Task: estimate the r2SCAN+U+rVV10 result for monoclinic MnTiI<sub>5</sub> (#12).
Answer: V/N 35.5 Å3/atom

Q: What does DFT (r2SCAN) give for orthorhombic Si<sub>3</sub>As<sub>2</sub>P (#38)?
A: The V/N is 25.1 Å3/atom.

Q: What does DFT (r2SCAN) give for orthorhombic ZrTiNi (#63)?
A: The V/N is 16.4 Å3/atom.

Q: What does r2SCAN+D4 give for monoclinic Mo<sub>2</sub>Te<sub>3</sub>S (#8) (spin polarization neglected)?
A: The V/N is 24.7 Å3/atom.

Task: estimate the DFT (r2SCAN) result for tetragonal Lu<sub>2</sub>Pd<sub>2</sub>Pb (#127).
Answer: V/N 21.3 Å3/atom
Measurements on it find a volume of 21.07 Å³/atom (diffraction).

Task: estimate the r2SCAN+rVV10 result for rhombohedral LaAgO<sub>2</sub> (#166).
Answer: V/N 19.2 Å3/atom

Task: estimate the DFT (r2SCAN) result for orthorhombic CeNiOs<sub>2</sub>B<sub>2</sub> (#65).
Answer: V/N 12.7 Å3/atom

Task: estimate the r2SCAN+U result for triclinic NiAl(BO<sub>3</sub>)<sub>2</sub> (#2).
Answer: V/N 8.2 Å3/atom

Task: estimate the optB86b-vdW result for InI (Cmcm).
Answer: V/N 36.5 Å3/atom
In the lab, InI (Cmcm) shows a volume of 37.35 Å³/atom (diffraction).

Task: estimate the r2SCAN+rVV10 result for monoclinic KNb(AsO<sub>4</sub>)<sub>2</sub> (#12).
Answer: V/N 15.2 Å3/atom

Q: What does r2SCAN+rVV10 give for monoclinic RbAgTiTe<sub>3</sub> (#11)?
A: The V/N is 30.2 Å3/atom.

Task: estimate the hybrid DFT (HSE06) result for rhombohedral CsLuO<sub>2</sub> (#166).
Answer: V/N 17.7 Å3/atom

Q: What does DFT (PBE) give for rhombohedral Ag<sub>3</sub>GeS<sub>3</sub> (#148)?
A: The V/N is 27.1 Å3/atom.

Q: What does hybrid DFT (HSE06) give for monoclinic CaTaO<sub>2</sub>N (#9)?
A: The V/N is 12.5 Å3/atom.

Task: estimate the DFT (r2SCAN) result for ScCoH6 (C2/m).
Answer: V/N 6.5 Å3/atom

Task: estimate the DFT (PBE) result for hexagonal TiCo<sub>3</sub>B<sub>2</sub> (#191) (spin polarization neglected).
Answer: V/N 9.8 Å3/atom

Q: What does DFT (r2SCAN) give for triclinic Sr<sub>2</sub>NiRhO<sub>6</sub> (#1)?
A: The V/N is 11.8 Å3/atom.

Task: estimate the DFT (PBE) result for tetragonal CeRe<sub>4</sub>B<sub>4</sub> (#86).
Answer: V/N 13.1 Å3/atom

Task: estimate the DFT (PBE) result for tetragonal LaZrSn (#139).
Answer: V/N 29.0 Å3/atom

Q: What does r2SCAN+rVV10 give for orthorhombic Tl<sub>2</sub>Cd<sub>3</sub>Te<sub>4</sub> (#72)?
A: The V/N is 33.4 Å3/atom.

Task: estimate the r2SCAN+rVV10 result for Mn(NH3)S (P-1).
Answer: V/N 12.5 Å3/atom

Q: What does DFT (r2SCAN) give for cubic Sc<sub>6</sub>BeZnN<sub>2</sub> (#225)?
A: The V/N is 16.7 Å3/atom.

Q: What does DFT (PBE) give for RbB3O5 (Fdd2)?
A: The V/N is 14.3 Å3/atom.
Measurements on RbB3O5 (P212121) find a volume of 12.39 Å³/atom (diffraction).

Q: What does DFT (r2SCAN) give for monoclinic Al<sub>2</sub>Si<sub>2</sub>O<sub>7</sub> (#12)?
A: The V/N is 9.8 Å3/atom.

Q: What does r2SCAN+rVV10 give for tetragonal BeSiSe<sub>3</sub> (#136)?
A: The V/N is 21.9 Å3/atom.

Q: What does r2SCAN+rVV10 give for tetragonal K<sub>2</sub>BaSnS<sub>4</sub> (#121)?
A: The V/N is 31.2 Å3/atom.

Q: What does HSEsol give for Li2BaMg2Te4 (P2/m)?
A: The V/N is 33.4 Å3/atom.

Task: estimate the DFT (r2SCAN) result for tetragonal Sr<sub>2</sub>NiNbO<sub>6</sub> (#87).
Answer: V/N 12.0 Å3/atom

Q: What does DFT (r2SCAN) give for cubic LiInMo<sub>4</sub>S<sub>8</sub> (#216)?
A: The V/N is 18.4 Å3/atom.

Task: estimate the r2SCAN+rVV10 result for trigonal Cs<sub>4</sub>ZnSbCl<sub>3</sub> (#156).
Answer: V/N 38.7 Å3/atom

Q: What does HSEsol give for orthorhombic Cs<sub>2</sub>Ba<sub>3</sub>SnCl<sub>4</sub> (#71)?
A: The V/N is 39.0 Å3/atom.

Q: What does DFT (r2SCAN) give for KPb5F11 (Amm2)?
A: The V/N is 17.3 Å3/atom.